Computed values

Within HSE06, triclinic NiSe6Cl2 [P-1] is found to have a computed band gap Eg of 1.95 eV.

cubic CaCoF6 [Fm-3m] was studied in r2SCAN+U, where its computed band gap Eg equals 2.07 eV.

tetragonal NaLiAl2Te4 [I-4] was studied in HSE06, where its computed band gap Eg equals 3.29 eV.

trigonal vanadium dioxyfluoride [P31] was studied in r2SCAN+U, where its computed band gap Eg equals 2.44 eV.

Within PBE, orthorhombic FeTa3O2 [Cmcm] is found to have a computed band gap Eg of 0.00 eV.

monoclinic Mn4NCl5 [C2] was studied in r2SCAN+U, where its computed band gap Eg equals 2.92 eV.

Within HSE06, tetragonal Bi2AuO2I3 [P4/nmm] is found to have a computed band gap Eg of 1.13 eV.

tetragonal Cs2SnI2Br4 [P42/mnm] was studied in r2SCAN+rVV10, where its computed band gap Eg equals 0.99 eV. In the lab, Cs2SnI2Br4 (alloy, Fm-3m) shows an optical gap of 1.63 eV (film, UV-vis-NIR absorption edge).

hexagonal NaCaRe3O12 [P63/m] was studied in HSE06, where its computed band gap Eg equals 5.88 eV.

NaCd2InS4 [R-3m] was studied in r2SCAN+rVV10, where its computed band gap Eg equals 1.69 eV.

Within HSE06, orthorhombic MgTa2S4 [Pnnm] is found to have a computed band gap Eg of 0.89 eV.

Within HSE06, TlPbO2Cl [C2/m] is found to have a computed band gap Eg of 2.99 eV.

Within HSE06, monoclinic BiGaO3 [Cm] is found to have a computed band gap Eg of 3.26 eV.

trigonal lithium hexafluorophosphate [P-31c] was studied in HSE06, where its computed band gap Eg equals 10.72 eV.

Within r2SCAN, cubic Ti4Fe3Pd [Im-3m] is found to have a computed band gap Eg of 0.00 eV.

Within vdW-DF-cx, hexagonal NbHSe2 [P63/mmc] is found to have a computed band gap Eg of 1.26 eV.

RbLuO2 [P63/mmc] was studied in r2SCANh, where its computed band gap Eg equals 4.97 eV.

BaPtH4 [C2/c] was studied in GW (G0W0 from HSE06), where its computed band gap Eg equals 4.70 eV.

tetragonal FeBe [P4/mmm] was studied in PBE, where its computed band gap Eg equals 0.00 eV.

Na2Al2Ti3O9 [P-3m1] was studied in HSE06, where its computed band gap Eg equals 0.88 eV.

rhombohedral ScAl(OH)6 [R-3] was studied in PBE0, where its computed band gap Eg equals 7.95 eV.

Within HSE06, tetragonal Sr3SnSe4 [P4/mmm] is found to have a computed band gap Eg of 1.00 eV.

Within PBE, orthorhombic NaNb2H7 [Cmcm] is found to have a computed band gap Eg of 0.00 eV.

Within r2SCAN, monoclinic LiBH4S4 [Pc] is found to have a computed band gap Eg of 4.06 eV.

Within HSE06, monoclinic Na3TlF6 [C2/m] is found to have a computed band gap Eg of 5.57 eV.

NaCr4VS8 [Cm] was studied in r2SCAN, where its computed band gap Eg equals 0.72 eV.

hexagonal Sc5Pt3 [P63/mcm] was studied in r2SCAN, where its computed band gap Eg equals 0.00 eV.

monoclinic Sr3MoO6 [P21/c] (start: r²SCAN) was studied in GW (G0W0 from r2SCAN), where its computed band gap Eg equals 4.13 eV.

monoclinic Ca2ZrI6 [P2/m] was studied in r2SCAN+rVV10, where its computed band gap Eg equals 0.17 eV.

Within HSE06, OsP4H4 [C2/m] is found to have a computed band gap Eg of 0.00 eV.

rhombohedral TlLuO2 [R-3m] was studied in G0W0 with spin-orbit coupling, where its computed band gap Eg equals 1.82 eV.

Sr2SiO4 [P-3m1] was studied in DD-r2SCANH with spin-orbit coupling, where its computed band gap Eg equals 7.46 eV.